Simulation summary

HSE06+D3(BJ) run on tetradymite-type Bi2Te2Se, -3% [1-100] uniaxial strain finished: theoretical bandgap energy = 0.41 eV [experiment: unstrained Bi2Te2Se (kawazulite, rhombohedral tetradymite-type, R-3m): band gap = 0.3 eV (single crystal, 295 K, infrared reflectance with Kramers-Kronig analysis)]
HSE06 hybrid DFT run on K2Cd2OSe2 in C2/m, no. 12 finished: theoretical bandgap energy = 2.30 eV
HSE06 hybrid DFT run on NiCu3 in I4/mmm finished: theoretical bandgap energy = 0.00 eV [experiment: Cu0.75Ni0.25 (alloy, Fm-3m): band gap = 0 eV (metallic, no gap)]
GGA-PBEsol run on Cs3KRb2Au3Cl3 in Cm, no. 8 finished: theoretical bandgap energy = 2.76 eV
optB88-vdW run on Hg3Zn5S5Se3 in P3m1, no. 156, ε_biax = +2.4% in the (0001) plane, all other strains zero finished: theoretical bandgap energy = 0.00 eV
DFT-LDA run on CuGeSb in P213, no. 198 finished: theoretical bandgap energy = 0.00 eV
HSE06 hybrid DFT run on MgZn4SeTe4 in Imm2, no. 44, uniaxially strained by +2.4% along [001], zero transverse strain finished: theoretical bandgap energy = 2.11 eV
GW (G0W0 from HSE06) run on CsKH2S2 in Pm, +2% biaxial strain in the (100) plane finished: theoretical bandgap energy = 5.71 eV
HSE06 hybrid DFT run on TaNbPt2Au8 in C2/m, no. 12 finished: theoretical bandgap energy = 0.00 eV
r²SCAN+D3(BJ)-ATM run on CsCaSbCl6 in P312 finished: theoretical bandgap energy = 3.86 eV
GGA-PBEsol run on Ir3Si2 in P-3m1, no. 164 finished: theoretical bandgap energy = 0.00 eV
GLLB-SC run on AlGa3N4 in P-43m finished: theoretical bandgap energy = 3.79 eV [experiment: Al0.25Ga0.75N (alloy): optical gap = 4.2 eV (film, nanostructure, 10 K, approximate absorption edge, waveguide layer in GaN quantum dot heterostructure, photoluminescence excitation)]
HSEsol+SOC run on Y4HfZrN6 in C2/m, -3.6% biaxial strain in the (001) plane, other dimensions held finished: theoretical bandgap energy = 0.00 eV
HSE06 hybrid DFT run on Ba2AuAgAs2 in Amm2 finished: theoretical bandgap energy = 0.00 eV
HSEsol run on YTaO4 (yttrium tantalate) in Cmc21, no. 36, lattice parameters set to LaTaO4 values finished: theoretical bandgap energy = 5.03 eV [experiment: unstrained YTaO4 (phase not stated): optical gap = 5.1 eV (absorbance spectrum)]
TM run on ZrNiB4 in Cmmm, no. 65 finished: theoretical bandgap energy = 0.00 eV
HISS run on thortveitite-type In2Ge2O7 in C2/m finished: theoretical bandgap energy = 5.14 eV [experiment: band gap = 4.43 eV]
HSE06 hybrid DFT run on Pt3PdSi2 in Cm, no. 8 finished: theoretical bandgap energy = 0.00 eV
HSE06 hybrid DFT run on AlRhF6 in R-3, no. 148, uniaxially strained by +3% along [1-100], zero transverse strain finished: theoretical bandgap energy = 4.26 eV
r2SCAN meta-GGA run on LaY3Sb2Se2 in Pm, no. 6, (100)-plane biaxial strain: -1.5% finished: theoretical bandgap energy = 0.00 eV
GW (G0W0 from PBEsol) run on AgAlO2 in Pna21 finished: theoretical bandgap energy = 2.23 eV [experiment: band gap = 2.95 eV (orthorhombic β)]
HSE06 hybrid DFT run on IrRhPt10 in I4/mmm, -1.5% biaxial strain in the (001) plane finished: theoretical bandgap energy = 0.00 eV
HISS run on CuPtSn8 in C222, no. 21 finished: theoretical bandgap energy = 0.00 eV
WC run on SrAgP in P63/mmc, no. 194, lattice parameters set to BaAgP values (remark: doubtful: the result may owe much to the strain of another method's geometry) finished: theoretical bandgap energy = 0.00 eV
HSE06 hybrid DFT run on In2SnO5 in Cmcm, no. 63 finished: theoretical bandgap energy = 2.92 eV
HSE06 hybrid DFT run on LaYPd2Ga2 in P-3m1, no. 164 finished: theoretical bandgap energy = 0.00 eV
TM run on Ir2CuAl6 in P-3m1, no. 164 finished: theoretical bandgap energy = 0.00 eV
r²SCAN-L run on Mg2Cd2Zn2TeSe5 in Pm, no. 6 finished: theoretical bandgap energy = 1.18 eV
r²SCAN0 run on LuBrI2 in P21/m, +0.75% biaxial strain in the (010) plane finished: theoretical bandgap energy = 4.42 eV
LDA (VWN) run on VPd2Al in Fm-3m, no. 225, lattice parameters set to VNi2Al values finished: theoretical bandgap energy = 0.00 eV
DD-r²SCANH run on Zn2Al2Se5 in P-3m1, no. 164 finished: theoretical bandgap energy = 1.63 eV
r²SCAN+rVV10 run on Cs2CoS2F in P-3m1, no. 164, uniaxially strained by +2.25% along [0001], zero transverse strain finished: theoretical bandgap energy = 1.35 eV